{"compound": "chalcopyrite AgAlSe2", "space_group": "I-42d", "observed": "a = 5.968, c = 10.77 Å (chalcopyrite, 298 K)", "method": "r2SCAN+D3", "lattice constant a [Å]": 5.972, "lattice constant c [Å]": 10.854}
{"compound": "Heusler Ru2TiSn", "space_group": "Fm-3m, #225", "method": "optB88-vdW", "volume [Å³/atom]": 16}
{"compound": "β-PbO2", "space_group": "P42/mnm", "observed": "volume = 13.87 Å³/atom (diffraction)", "method": "PET-OMATPES (a learned potential that was trained on r2SCAN), at its own relaxed structure and not DFT's", "volume [Å³/atom]": 14}
{"compound": "NaH", "space_group": "Fm-3m", "method": "DFT (r2SCAN)", "theoretical band gap [eV]": 4.4}
{"compound": "KCN", "space_group": "Pmmn", "observed": "KCN (cubic, Fm-3m): bulk modulus = 14.3 GPa (single crystal, 298 K, derived from single-crystal elastic constants)", "method": "PBE0, Reuss's bound, as under hydrostatic pressure", "bulk modulus [GPa]": 15}
{"compound": "AgCd2GaS4", "space_group": "Pmn21", "method": "MS2", "formation energy [eV/atom]": -0.6}
{"compound": "rhombohedral Na3Li(SO4)2·6H2O", "space_group": "R3c, #161", "method": "DFT-PBEsol", "formation energy [eV/atom]": -1.5}
{"compound": "alpha-SrSiO3", "space_group": "C2/c", "observed": "formation enthalpy = -1601 kJ/mol, or -3.319 eV/atom (298 K)", "method": "BEEF-vdW", "formation energy [eV/atom]": -3.1}
{"compound": "monoclinic CuCd(SeO3)2", "space_group": "P21/c, #14", "method": "SCAN", "spin moment of Cu [μB]": 0.69}
{"compound": "cubic Cs2AgBiBr6", "space_group": "Fm-3m, #225", "method": "r2SCANh", "remark": "the highest polar mode's", "TO phonon at Γ [cm⁻¹]": 137}
{"compound": "trigonal Pt2Al3", "space_group": "P-3m1, #164", "observed": "a = 4.207, c = 5.173 Å (Ni2Al3 type, powder XRD with LaB6 standard)", "method": "BEEF-vdW", "lattice constant a [Å]": 4.248, "lattice constant c [Å]": 5.256}
{"compound": "orthorhombic CeRhAs", "space_group": "Pnma, #62", "observed": "volume = 19.92 Å³/atom (diffraction)", "method": "RPBE", "volume [Å³/atom]": 21}
{"compound": "matlockite-type PbBrF", "observed": "volume = 22.10 Å³/atom (diffraction)", "method": "SCAN", "volume [Å³/atom]": 22}
{"compound": "Be2C", "space_group": "Fm-3m", "method": "DFT (r2SCAN)", "elastic constant C33 [GPa]": 606, "elastic constant C44 [GPa]": 211, "elastic constant C66 [GPa]": 211}
{"compound": "orthorhombic ZnSO4·7H2O", "space_group": "P212121, #19", "method": "vdW-DF3-opt2", "isotropic shear modulus [GPa]": 11.8, "isotropic Young's modulus [GPa]": 31.2, "isotropic Poisson's ratio": 0.321, "elastic constant C11 [GPa]": 41.6, "elastic constant C12 [GPa]": 23.7, "elastic constant C13 [GPa]": 23.4}
{"compound": "alunite (KAl3(SO4)2(OH)6)", "method": "PBE0", "bulk modulus [GPa]": 56}